B2GdMn3 (space group P6/mmm, No. 191) by DFT (r2SCAN) => volume 12.5 Å³/atom
defect chalcopyrite Al2HgTe4 by hybrid DFT (HSE06) => volume 32.9 Å³/atom
tantalum oxide nitride (TaON) (space group Pca2_1, No. 29) by r2SCAN+rVV10 => volume 10.3 Å³/atom; vs experiment: TaON (P21/c): volume 10.66 Å³/atom (diffraction)
Au7In2Y3 (space group P-3m1, No. 164) by DFT (r2SCAN) => volume 20.7 Å³/atom
EuInPt4 (space group F-43m, No. 216) by DFT (r2SCAN) => volume 18.6 Å³/atom
Br9Cs3Mo2 (space group R3m, No. 160) by DFT (r2SCAN) => volume 34.6 Å³/atom; vs experiment: Br9Cs3Mo2 (P63/mmc): volume 33.18 Å³/atom (diffraction)
cadmium(II) carbonate (CdCO3) (space group Pnma, No. 62) by DFT (r2SCAN) => volume 10.8 Å³/atom; vs experiment: CdCO3 (R-3c): volume 11.39 Å³/atom (diffraction)
gamma-lithium metaborate by r2SCAN0 => volume 7.0 Å³/atom; vs experiment: LiBO2 (P21/c): volume 9.26 Å³/atom (diffraction)
BrLiO4 (space group P2/c, No. 13) by rev-vdW-DF2 => volume 10.6 Å³/atom
antiperovskite IrMn3N by DFT (r2SCAN) => volume 12.1 Å³/atom; vs experiment: volume 11.98 Å³/atom (diffraction)
CoPt4SnSe12 (space group C2/m) by r2SCAN+rVV10 => volume 21.4 Å³/atom
Cl4Cu3K (space group I-42m, No. 121) by r2SCAN+rVV10 => volume 20.6 Å³/atom
caesium tetrachloropalladate(II) (Cs2PdCl4) (space group P4/mmm, No. 123) by r2SCAN+rVV10 => volume 36.0 Å³/atom; vs experiment: volume 36.76 Å³/atom (diffraction)
Cl8FeTa (space group Cmcm, No. 63) by r2SCAN+U+rVV10 => volume 26.8 Å³/atom
H2OSSr (space group P2_1/m, No. 11) by r2SCAN+rVV10 => volume 16.0 Å³/atom
BCo3O5 (space group P2/m, No. 10) by DFT (r2SCAN) => volume 9.1 Å³/atom; vs experiment: BCo3O5 (Pbam): volume 9.47 Å³/atom (diffraction)
BOsSc2 (space group R-3m, No. 166) by DFT (r2SCAN) => volume 15.7 Å³/atom
MoTcF7 (space group Cmmm) by r2SCAN+U => volume 14.2 Å³/atom
Ge2IrLu2 (space group C2/m, No. 12) by DFT (r2SCAN) => volume 19.5 Å³/atom
B4NpTc (space group Pbam, No. 55) by DFT (r2SCAN) => volume 10.4 Å³/atom
beryllium difluoride (BeF2) (space group P3_121, No. 152) by DFT-PBE => volume 15.1 Å³/atom; vs experiment: BeF2 (P6222): volume 12.43 Å³/atom (diffraction)
Bi2K2Sn (space group Ibam, No. 72) by DFT-PBE => volume 44.1 Å³/atom
HfTa4C5 (space group I4/m) by DFT (r2SCAN) => volume 11.3 Å³/atom
Be8K5O12Rb3 (space group Pm, No. 6) by r2SCAN+rVV10 => volume 14.1 Å³/atom